DFT results

Crystal  Space group  System  Functional  Remark  Result  expt.
WRu  P4/nmm  -  DFT-r2SCAN  -  electronic density of states near the Fermi level (within about 0.2 eV) 1.075 states/eV per atom; Fermi velocity averaged over the Fermi surface 4.150 10⁵ m/s  -
NaInAsH  P63mc  -  DFT-PBEsol  -  m_h* (harmonic average over directions) 0.528 m_e; G_VRH 19.36 GPa; modulus of elasticity (Hill average) 47.78 GPa; C11 79.25 GPa; C12 26.75 GPa  -
C20H19NO4  P-1  -  rVV10  doubtful  electron band mass 8.59 m_e  -
La3NbO7  Pnma  -1.2% biaxial strain in the (100) plane  DFT-r2SCAN  -  static relative permittivity 34.0  -
TiPt2Se3Te3  P31m  +2.4% biaxial strain in the (0001) plane, other dimensions held  r2SCAN-L  -  theoretical energy gap 0.18 eV  -
Ba2CdAs2  Ibam  -  DFT-HSE06  -  mean atomic volume 32.8 Å³/atom  Ba2CdAs2 (Cmc21): volume 32.18 Å³/atom (150 K, diffraction)
PdCo6 intermetallic  C2/m, monoclinic  -  DFT-PBEsol  -  heat of formation 0.06 eV/atom  -
α-MoO3  -  ε_biax = +1.6% in the (100) plane, all other strains zero  r2SCAN+rVV10  -  theoretical smallest direct gap 3.261 eV  MoO3 (orthorhombic alpha-MoO3, Pnma): smallest direct gap 3.2 eV (nanostructure, diffuse reflectance spectroscopy)
CrGe2F6  P-1, triclinic  -  MS1  -  net magnetization 0.44 μ_B/atom  -
In2Al2SeS3  C2/m  C2/m order with 40% unlike pairs  MACE-MPA-0 (machine-learned potential)  -  mean atomic volume 28.5 Å³/atom  -
Ga2As2Se3Te3  P2/m  -  r2SCAN+D3(BJ)  -  electronic density of states near the Fermi level (within about 0.2 eV) 0.270 states/eV per atom; G_VRH 21.25 GPa; modulus of elasticity (Hill average) 53.36 GPa; VRH Poisson's ratio 0.256; speed of sound (longitudinal, polycrystalline) 3.265 km/s; speed of sound (shear waves, polycrystal) 1.871 km/s  -
NbS2  R-3m  +4.5% uniaxial strain along [1-100], other dimensions held  rVV10  -  electronic density of states near the Fermi level (within about 0.2 eV) 0.712 states/eV per atom; Fermi velocity averaged over the Fermi surface 3.823 10⁵ m/s; strain energy E_s 16.77 meV per atom; σ_uniaxial (tensile > 0) 5.652 GPa  -